Calculated properties

When β-HfMo2O8 is calculated with hybrid DFT (HSE06), the calculated lowest direct bandgap is 4.46 eV and the calculated Eg (with SOC) is 4.38 eV.

When Hf3TiO8 (space group I-42m, tetragonal) is calculated with hybrid DFT (HSE06), the calculated lowest direct bandgap is 5.40 eV, the theoretical density is 9.05 g/cm^3 and the signed distance to the hull of all other phases (positive above) is 44 meV/atom.

When cubic ScN is calculated with hybrid DFT (HSE06), the calculated lowest direct bandgap is 2.00 eV and the theoretical density is 4.33 g/cm^3. As measured, ScN (Fm-3m) has a smallest direct gap of 2.1 eV (rock-salt) and a density of 4.21 g/cm³ (cubic, theoretical density).

When GdCrTeO6 (space group P-31c, trigonal) is calculated with hybrid DFT (HSE06), the calculated lowest direct bandgap is 4.57 eV and the calculated Eg (with SOC) is 4.53 eV.

We ran hybrid DFT (HSE06) on GaSiO3 (space group I41/a, tetragonal) and found that its calculated lowest direct bandgap is 4.41 eV and its calculated Eg (with SOC) is 4.39 eV.

We ran hybrid DFT (HSE06) on RhSnS (space group P21/c) and found that its calculated lowest direct bandgap is 0.91 eV and its calculated Eg (with SOC) is 0.56 eV.

When BeNi7C32O32 (space group R3) is calculated with hybrid DFT (HSE06), the calculated lowest direct bandgap is 2.15 eV.

We ran DFT (r2SCAN) on InRhO3 perovskite and found that its calculated lowest direct bandgap is 0.92 eV.

When Cd4ZnSe5 (space group I-4m2, tetragonal) is calculated with hybrid DFT (HSE06), the calculated lowest direct bandgap is 1.62 eV and the calculated Eg (with SOC) is 1.48 eV.

We ran hybrid DFT (HSE06) on KCu3S2 (space group C2/m, monoclinic) and found that its calculated lowest direct bandgap is 1.64 eV. Experiment gives it a band gap of 1.46 eV (powder, UV-vis absorption).

We ran hybrid DFT (HSE06) on MgIn2N2 (space group R-3m, rhombohedral) and found that its calculated lowest direct bandgap is 1.13 eV.

When Sc2TeSe2 (space group Immm, orthorhombic) is calculated with hybrid DFT (HSE06), the calculated lowest direct bandgap is 2.07 eV and the calculated Eg (with SOC) is 1.20 eV.

We ran hybrid DFT (HSE06) on AgZnGaTe3 (space group I-42d, tetragonal) and found that its calculated lowest direct bandgap is 1.30 eV, its calculated Eg (with SOC) is 1.05 eV, its theoretical density is 5.73 g/cm^3 and its signed distance to the hull of all other phases (positive above) is 9 meV/atom.

We ran hybrid DFT (HSE06) on BaPb2(CO3)2F2 (space group R-3m) and found that its calculated lowest direct bandgap is 5.45 eV.

When CdInCrS4 (space group Imma) is calculated with hybrid DFT (HSE06), the calculated lowest direct bandgap is 2.52 eV and the calculated Eg (with SOC) is 2.40 eV.

When Sc2GeTe4 (space group C2/m) is calculated with hybrid DFT (HSE06), the calculated lowest direct bandgap is 1.57 eV and the calculated Eg (with SOC) is 1.23 eV.